formula	space group	system	theory	remark	net moment [μB per atom]	experimental value
L12 MnPt3	Pm-3m	spins alternating (111) planes	PBE	-	0.00	MnPt3 (Pm-3m): net moment 1.01 μB/atom (give or take 0.08, on a bulk sample)
orthorhombic VCuRb₂O₄	Cmc2₁	-	PBE+U	-	0.00	-
monoclinic Pd₃Pt₂Fe₄Mn	Pm	-	PBEsol	-	1.75	-
rhombohedral FeKAs₃O₉	R3	-	PBE+U	-	0.29	-
orthorhombic VLiSeO₄	Pnma	-	PBE+U	-	0.00	-
tetragonal FeCdSr₂O₄	I4/mmm	-	LAK	-	0.48	-
Co3Au3Sn2	R-3m	-	LDA	-	0.38	-
orthorhombic Cu₂NiCo	Pmm2	+1.5% uniaxial deformation along [001]	PBEsol	-	0.50	-
V2RuFe	P4/mmm	-	PBE	-	0.33	-
Ta4OsFe2Ir	R-3m	-1.2% uniaxial strain along [0001]	PBE	-	0.45	-
Li2Mn3GaO8	R-3m	at 8 GPa	r2SCAN	-	0.57	-
La3TiAl2O9	P4/mmm	-	PBE	doubtful	0.04	-
hexagonal Mn₄SeTe₃	P-6m2	-	AM05	not the ground state	1.83	-
CuInSn2O6	Pmm2	-	r2SCAN	-	0.02	-
orthorhombic Ti₂Cl₃I₃	Amm2	+1% uniaxial deformation along [100]	optB88-vdW	-	0.00	-
trigonal MnOs₂Ba₃O₉	P3m1	-	PBE+U	-	0.33	-
trigonal Fe₃Ni₂Pt	P3m1	-	r2SCAN	-	1.76	-
cubic AlCd₂Mn	Fm-3m	-	LDA	-	0.87	-
monoclinic ZnMnCl₂Br₂	C2/m	-	LDA	-	0.83	-
orthorhombic Ru₂SrPbO₆	Imm2	-	PW91	-	0.34	-
cubic Ir₄GdGe₁₂	Im-3	-	PBE+U	-	0.41	-
monoclinic FeSbS₄	Cm	-	LDA	-	0.00	-
tetragonal Ni₃Co₂Fe₅	P4/mmm	-	LDA	-	1.78	-
tetragonal InCuFeCr	P4mm	4 GPa	PBE	not the ground state	1.27	-
Ta4Co7Ni	C2/m	-	PBEsol	-	0.08	-
orthorhombic MnAgScO₄	Pmc2₁	-	PBE+U	-	0.43	-
monoclinic Ni₂Cs₂Cl₃I₃	Cm	under uniaxial strain of +1% in the [001] direction, other dimensions fixed	PBE	-	0.40	-
trigonal NiCoMn	P3m1	+3% (0001) biaxial strain	PBEsol	-	0.44	-
monoclinic PtVS₄	P2/m	-	r²SCAN+D3(BJ)	-	0.19	-
Na5Ni9As7	P-6	-	PBE	-	0.00	-
tetragonal SbFeO₃	P4mm	-	HSEsol	-	0.00	-
monoclinic VTiO₄	P2₁/m	-1% uniaxial deformation along [010]	PBEsol	-	0.17	-